Compound, Symmetry, Case, Method, Remark, Calculated E_gap [eV], experimental value
scheelite-type CaSeO4, -, -, DFT-HSE06, -, 5.63, -
CuAgCoBr4, I-4, +1.5% uniaxial strain along [110], DFT-r2SCAN, -, 1.23, -
Ti6Rh2MnCo3, "I4mm, no. 107", -, DFT-r2SCAN, -, 0.00, -
ZnIn2O4, "Imma, no. 74", in the unit cell of ZnGa2O4, HSEsol, -, 2.71, -
chalcopyrite CuInS2, I-42d, -, PBEsol0, -, 1.78, "band gap = 1.5 eV (tetragonal, direct)"
Co2RuSi2, I4/mmm, +2% biaxial strain in the (001) plane, DFT-PBEsol, -, 0.00, -
LuTi2InC, "P4/mmm, no. 123", -, DFT-r2SCAN, -, 0.00, -
GaCl2I, "C2/m, no. 12", under an applied pressure of 4.5 GPa, HSE06+D3, -, 4.11, -
ScPO4, "Cmmm, no. 65", -, DFT-HSE06, -, 3.07, "ScPO4 (I41/amd): optical gap = 7.5 eV (powder, exciton peak in VUV luminescence excitation spectrum)"
Cd3Zn3SeTe5, P3m1, at 2 GPa, DFT-PBEsol, -, 0.26, -
LaZnCd, P63/mmc, -, WC, -, 0.00, -
ZnAl2SeTe3, "P1, no. 1", uniaxially strained by -0.75% along [001], DFT-HSE06, -, 2.46, -
Sn4SSe2Te, "Cmmm, no. 65", -, TASK, -, 0.00, -
Cd4HgSTe4, R3m, -, r2SCAN+SOC, doubtful: the gap is so narrow that the bands may be crossed or inverted, 0.07, -
SrPbCu4O4, "I-4m2, no. 119", -, DFT-HSE06, -, 2.45, -
SrIr2Ge2, "I4/mmm, no. 139", -, DFT-HSE06, -, 0.00, -
cubic Na3Sb, Fm-3m, -, r2SCAN+D4, -, 1.13, "Na3Sb (hexagonal, P63/mmc): band gap = 1.1 eV (n-type photocathode)"
Ruddlesden-Popper K3Zn2F7, -, ε_biax = +0.8% in the (100) plane, r2SCAN50, -, 10.78, -
InGa5AlP7, R3m, -, r2SCAN+D3(BJ), -, 1.61, -
BaZnTe2O7, "Ama2, no. 40", under an applied pressure of 5 GPa, DFT-PBEsol, -, 1.82, -
FeAuF6, R-3, +0.8% biaxial strain in the (10-10) plane, DFT-r2SCAN, -, 1.20, -
YMg5Pd3Zn3, "Imm2, no. 44", -, SOGGA, -, 0.00, -
Fr2CsK3Cl6, C2/m, on the lattice of Fr2CsK3Br6, HSEsol+SOC, -, 5.43, -
Mg2Cd3SSe4, "R3m, no. 160", -, vdW-DF2, -, 0.65, -